{"compound": "ZrTiCoPd", "system": "(110) film, about 8 Å thick (on the ordered crystal's own axes), with Fe for the outermost Co", "method": "optB88-vdW", "electron work function [eV]": 3.68}
{"compound": "Al3Ga5As7Sb", "space_group": "Pm", "method": "GGA-PBEsol", "cell volume per atom [Å^3/atom]": 23.7}
{"compound": "Pt2Ni", "space_group": "I4/mmm", "system": "(001) surface plane, slab thickness = 5.5 Å", "method": "GGA-PBEsol", "mean density of states in a window of roughly ±0.2 eV centred on E_F [states/eV per atom]": 1.433, "spin polarization near the Fermi level [%]": -33.06, "largest on-site spin moment [μ_B]": 0.850, "μ_orb of the most magnetic element [μ_B]": 0.045}
{"compound": "Ge5Si9C2", "space_group": "Pmm2", "system": "neutral copper in an interstitial position (Cu_i), 32-site supercell, all Δμ = 0 relative to the elemental phases", "method": "r²SCAN-L", "remark": "doubtful: it includes the strain energy of another functional's geometry", "formation energy [eV]": 1.91}
{"compound": "Ba2SeH2", "space_group": "P-3m1", "method": "PET-OMat-S (machine-learned potential)", "minimum optical phonon frequency ω_min at the Γ point (imaginary modes negative) [1/cm]": 68.07}
{"compound": "Mg2CuTeO6", "space_group": "P1", "system": "neutral O vacancy (site 6 of 6), 30-atom cell", "method": "HSE", "remark": "doubtful", "calculated widest band gap in the vicinity of the Fermi level [eV]": 2.161}
{"compound": "CuBSTe", "space_group": "I212121", "method": "HSE03+SOC", "hole effective mass (harmonic mean over directions) [mₑ]": 0.395, "G_VRH [GPa]": 44.07, "modulus of elasticity (Hill average) [GPa]": 111.9, "highest phonon frequency at q = 0 for the cell used in the calculation [1/cm]": 640.6, "ν_H": 0.270, "polycrystalline P-wave velocity [km/s]": 5.054}
{"compound": "InAs", "system": "substitutional sodium impurity at the indium site (Na_In), site fraction 1/16", "method": "r²SCAN", "ΔE_sub [eV]": 1.95}
{"compound": "AgZn4", "space_group": "Immm", "method": "GGA-PBEsol", "cell volume per atom [Å^3/atom]": 14.6}
{"compound": "La2AuGe", "system": "(110)-oriented film, around 10 Å in thickness, indices relative to the ordered structure's axes", "method": "HSE", "calculated band gap [eV]": 0.00}
{"compound": "Sr3Al2Ge2", "space_group": "Immm", "system": "(010) surface, 12.0 Å film", "method": "r²SCAN+rVV10", "electron work function [eV]": 3.45}
{"compound": "Ta4V2Si5", "space_group": "C2/c", "system": "substitutional antimony impurity at the silicon site (Sb_Si) (next to 3 Si, 5 Ta and 2 V), site fraction 1/20", "method": "BEEF-vdW", "mean density of states in a window of roughly ±0.4 eV centred on E_F [states/eV per atom]": 0.574}
{"compound": "Pd7In", "space_group": "Fm-3m", "system": "substitutional gallium impurity at the indium site (Ga_In), site fraction 1/4", "method": "GGA-PBEsol", "mean density of states in a window of roughly ±0.4 eV centred on E_F [states/eV per atom]": 1.175}
{"compound": "Pb4SSe3", "space_group": "P21/m", "method": "r²SCAN+rVV10", "calculated band gap [eV]": 0.56}
{"compound": "InBP2", "space_group": "P3m1", "system": "substitutional iron impurity at the indium site (Fe_In) (site 1 of 2), site fraction 1/8", "method": "GGA-PBEsol", "remark": "doubtful: the cell isn't fully relaxed", "ΔE_sub [eV]": -2.24}
{"compound": "HgIn4P4S", "space_group": "R3m", "system": "Ga substituting for In (site 2 of 4), 1 in 16", "method": "r²SCAN", "calculated widest band gap in the vicinity of the Fermi level [eV]": 0.817, "calculated energy gap between occupied and unoccupied states [eV]": 0.817}
{"compound": "La2Zn2Al3", "space_group": "P21/m", "system": "neutral aluminum vacancy (V_Al) (9-fold site), 28-atom simulation cell", "method": "r²SCAN", "mean density of states in a window of roughly ±0.4 eV centred on E_F [states/eV per atom]": 0.550}
{"compound": "CoCu2Al3", "space_group": "P3m1", "method": "HSE", "net magnetic moment μ [Bohr magnetons per atom]": 0.27}
{"compound": "Pd3In", "space_group": "Pm-3m", "system": "As substituting for In, 1 in 8", "method": "r²SCAN", "ΔE_sub [eV]": 0.98}
{"compound": "MgYAu4Al2", "space_group": "R-3m", "system": "neutral magnesium vacancy (V_Mg), 32-site supercell, all Δμ = 0 relative to the elemental phases", "method": "r²SCAN", "formation energy [eV]": 0.88}
{"compound": "La2AlSi", "space_group": "Amm2", "method": "GGA-PBEsol", "cell volume per atom [Å^3/atom]": 26.3}
{"compound": "Zr3SnTe8", "space_group": "P63mc", "system": "neutral zirconium vacancy (V_Zr), 24-site supercell, all Δμ = 0 relative to the elemental phases", "method": "DFT-LDA", "remark": "doubtful: it includes the strain energy of another functional's geometry", "formation energy [eV]": 3.42}
{"compound": "Zn4HfSn3O12", "space_group": "P-1", "method": "MACE-MPA-0 (machine-learned potential)", "incompressibility [GPa]": 175}
{"compound": "2H-VSe2", "space_group": "P63/mmc", "system": "neutral H interstitial, 24-atom cell, V-rich", "method": "rVV10", "formation energy [eV]": -0.01}
{"compound": "MgNb2S4", "space_group": "Pnnm", "system": "(100) surface plane, slab thickness = 11.5 Å", "method": "HSE", "remark": "doubtful: the run may have ended in a false, metastable or unconverged electronic or spin state", "calculated minimum direct energy gap [eV]": 0.293}
{"compound": "InGa4Al3P8", "space_group": "Pm", "method": "HSE", "calculated widest band gap in the vicinity of the Fermi level [eV]": 2.269, "calculated energy gap between occupied and unoccupied states [eV]": 2.269}
{"compound": "NbVO5", "space_group": "Pmn21", "method": "SOGGA", "hole effective mass (harmonic mean over directions) [mₑ]": 2.239}
{"compound": "SrCoO6At", "space_group": "P312", "system": "neutral interstitial oxygen (O_i), 27-atom simulation cell", "method": "HSE", "remark": "doubtful: differences from other cells or methods may come from unequal k-meshes, smearings or other settings", "largest on-site spin moment [μ_B]": 1.334}
{"compound": "α-Ta2C", "system": "substitutional rhenium impurity at the tantalum site (Re_Ta), site fraction 1/18", "method": "GGA-PBEsol", "ΔE_sub [eV]": 1.14}
{"compound": "InGa2AlP4", "space_group": "P1", "system": "substitutional germanium impurity at the phosphorus site (Ge_P) (site 4 of 8), site fraction 1/16", "method": "r²SCAN", "length of lattice vector a [Å]": 3.908, "unit-cell parameter b [Å]": 6.968, "lattice constant c [Å]": 13.67, "average nearest-neighbor distance at the 4-coordinate dopant site [Å]": 2.429, "per-atom volume change ΔV/V_0 [%]": 0.767}
{"compound": "beta-AgGaO2", "method": "r²SCAN+rVV10", "calculated minimum direct energy gap [eV]": 0.755, "expt.": "band gap = 2.19 eV (powder)"}
{"compound": "Na2SnBr4", "space_group": "Cmmm", "system": "substitutional thallium impurity at the tin site (Tl_Sn), site fraction 1/4", "method": "r²SCAN0", "calculated widest band gap in the vicinity of the Fermi level [eV]": 2.023, "calculated energy gap between occupied and unoccupied states [eV]": 1.483, "total magnetic moment per cell [μ_B]": 1, "largest on-site spin moment [μ_B]": 0.286}